Simulation summary

formula  space group  case  method  remark  result  measured
GdNaSiS4  P212121, No. 19  -  r2SCAN meta-GGA  -  ρ_calc 3.27 g/cm3; energy relative to competing phases 14 meV/atom; cohesive energy (E_coh) 4.62 eV per atom  -
rhombohedral CsGeBr3  R3m, No. 160  -  vdW-DF-cx  -  computed energy gap 0.8 eV  -
Fe3GeTe2  P63/mmc, No. 194  -  r2SCAN meta-GGA  the magnetic order is undecided  largest atomic magnetic moment 2.80 μB; volume magnetization μ0M 0.68 T; Fermi-level spin polarization magnitude 28 %; FM stabilisation energy against the most favourable competing order 4 meV per magnetic atom  ordered moment = 1.625 μB (for Fe, saturation moment per Fe at 0 K), saturation moment per atom = 0.7391 μB (2 K, vibrating-sample magnetometry)
KRbO  P-43m, No. 215  -  DD-r2SCANH with spin-orbit coupling  -  offset of the lowest direct gap above the band gap computed with DD-r²SCANH 0.00 eV  -
U2As3Se  P4mm, No. 99  -  r2SCAN meta-GGA  -  magnetic moment 0.0 Bohr magnetons per atom  -
Ac2NiTcO6  P4/mmm  -  r2SCAN+U  -  ρ_calc 9.15 g/cm3; energy relative to competing phases 15 meV/atom  -
Mn5O8  F-43m, No. 216  -  DFT (PBE)  -  largest atomic magnetic moment 3.64 μB; volume magnetization μ0M 0.42 T; Fermi-level spin polarization magnitude 99 %; FM stabilisation energy against the most favourable competing order -57 meV per magnetic atom  Mn5O8 (C2/m): ordered moment = 3.8 μB (for Mn, 9 K, neutron powder diffraction)
FeMoCl4  P-42c  -  r2SCAN+U+rVV10  -  ρ_calc 3.17 g/cm3; energy relative to competing phases 151 meV/atom  -
Ni2CdO4  I41/amd, No. 141  -  r2SCAN+U+rVV10  -  formation energy from the elements -1.1 eV per atom  -
LuK3I6  C2, No. 5  -  HSE06 hybrid DFT  -  computed smallest direct gap 4.85 eV  -
FeCdF4  C2/c, No. 15  start: HSE06  spin-polarised G0W0 from HSE06 (with PBE+U's spin-orbit coupling added)  -  SOC-corrected G₀W₀ bandgap (HSE06 starting point) 3.82 eV; CBM spin splitting (G0W0+SOC, HSE06 starting point) 0.21 eV; onset of unoccupied d states measured from EC (G0W0+SOC, HSE06 starting point) 2.61 eV  -
ScZrPt  Fddd  no spin  DFT (PBE)  -  formation energy from the elements -0.8 eV per atom  -
HgBa2As2  Pnnm, No. 58  -  r2SCAN+rVV10  -  magnetic moment 0.0 Bohr magnetons per atom  -
LuCaNaF6  P3, No. 143  -  PBE0  -  cell volume per atom 12 A^3/atom  -
ScMnLiF7  Cc, No. 9  -  r2SCAN+U  -  computed smallest direct gap 2.18 eV  -
Hg3Br5Cl  Cmc21, No. 36  -  HSE06 hybrid DFT  -  computed energy gap 3.4 eV  -
AgI2Cl  Cm  -  r2SCAN+rVV10  -  ρ_calc 5.19 g/cm3; cohesive energy (E_coh) 2.09 eV per atom  -
V6SiP  Pm-3  -  DFT (PBE)  -  computed energy gap 0.0 eV  -
MgNi2O5  P-1  -  r2SCAN+U  -  formation energy from the elements -1.3 eV per atom  -
MoLiTeS  F-43m, No. 216  -  r2SCAN meta-GGA  -  computed smallest direct gap 1.13 eV  -
Th2Co9Ni8  R-3m  -  r2SCAN meta-GGA  -  ρ_calc 9.97 g/cm3; energy relative to competing phases 70 meV/atom; cohesive energy (E_coh) 4.95 eV per atom; DOS at the Fermi level 0.68 per eV per atom  -
ReZrSr2O6  Pmc21, No. 26  -  r2SCAN meta-GGA  -  formation energy from the elements -2.9 eV per atom  -
AgTlF3  I4/mcm, No. 140  -  r2SCAN meta-GGA  -  magnetic moment 0.0 Bohr magnetons per atom  -
Tl2Rh3S2  R-3m, No. 166  -  r2SCAN meta-GGA  -  formation energy from the elements -0.4 eV per atom  -
MgNi3C  Pm-3m  -  DFT (PBE)  -  computed energy gap 0.0 eV  band gap = 0 eV (a metal, no gap)
CaZnSiO4·H2O  Cc  -  r2SCAN+rVV10  -  ρ_calc 3.39 g/cm3; energy relative to competing phases -9 meV/atom; cohesive energy (E_coh) 5.09 eV per atom  density = 3.33 g/cm³ (clinohedrite, specific gravity of mineral)
YLaH4Cl2  R3m, No. 160  -  r2SCAN+rVV10  -  formation energy from the elements -1.4 eV per atom  -
ZrTl2F6  P-3m1, No. 164  -  r2SCAN meta-GGA  -  magnetic moment 0.0 Bohr magnetons per atom  -
CaSrRbCl5  Fmmm, No. 69  -  r2SCAN+rVV10  -  computed smallest direct gap 5.67 eV  -
CoCeSi  P4/nmm, No. 129  spin polarization neglected  DFT (PBE)  -  formation energy from the elements -0.6 eV per atom  -
Rh8Cs3Te8  C2/m, No. 12  -  DFT (PBE)  -  ρ_calc 6.68 g/cm3; energy relative to competing phases 51 meV/atom; cohesive energy (E_coh) 3.96 eV per atom; DOS at the Fermi level 1.10 per eV per atom  -
OsSrRbO4  P4/nmm, No. 129  -  r2SCAN meta-GGA  -  ρ_calc 6.88 g/cm3; cohesive energy (E_coh) 5.08 eV per atom  -